Simulation summary

We ran DFT (LDA) on ScInO3 (P63/mmc, hexagonal) (fixed ScGaO3 cell) and found that its hole effective mass (harmonic mean over directions) is 1.267 m_e.
We ran vdW-DF-cx on cubic CsPbCl3 (Pm-3m) and found that its hole effective mass (harmonic mean over directions) is 0.196 m_e.
When a sheet of VNBr (on the lattice of NbNBr) is calculated with DFT-PBE, the average nearest-neighbor distance is 2.212 Å, the thickness between the outermost atoms is 2.357 Å and the mean distance d_avg of the 3 nearest atoms from the V site is 1.969 Å.
We ran DFT (r2SCAN) on SrTiO3 (P4mm, tetragonal) (remark: without LO-TO splitting) and found that its maximum zone-center phonon frequency (no LO-TO splitting) is 550 1/cm. As measured, SrTiO3 (cubic perovskite, Pm-3m) has a highest zone-centre phonon of 546.1 cm⁻¹ (single crystal, 300 K, FTIR reflectivity).
We ran DFT-PBE on TiO2 (P42/nmc, tetragonal) and found that its calculated bandgap is 2.45 eV. In experiments on TiO2 (phase not stated), the band gap is 3.2 eV (bulk).
We ran DFT-PBE on ZrSiC2 (P63mc, hexagonal) and found that its hole effective mass (harmonic mean over directions) is 0.231 m_e.
We ran DFT (LDA) on Pb2InSbO6 (P4/mmm, tetragonal) and found that its average volume per atom is 13.2 Å³ per atom.
We ran DFT (r2SCAN) on BaSr2Ti3O9 (P-3m1, trigonal) (+0.75% (0001) biaxial strain) (remark: doubtful: the result may have an error that comes from the set-up or the analysis) and found that its hole effective mass (harmonic mean over directions) is 1.181 m_e.
When Ga2B4N5P (P3m1, trigonal) (fixed Al2B4N5P cell) is calculated with rVV10, the density of states N(E) averaged over approximately EF ± 0.4 eV is 0.181 states/eV per atom.
We ran DFT-PBE on NbC (P63/mmc) and found that its average volume per atom is 11.3 Å³ per atom. Experimentally, NbC (Fm-3m) has a volume of 11.16 Å³/atom (diffraction).
When Sn2SSe3 (P-3m1) (+1% uniaxial strain along [1-100]) is calculated with HSE06@PBE, the calculated bandgap is 1.04 eV.
When TiMoRu2Si2 (Pmc21, orthorhombic) is calculated with DFT (LDA) (remark: doubtful: it includes the strain energy of another functional's geometry), the formation enthalpy is -0.62 eV/atom.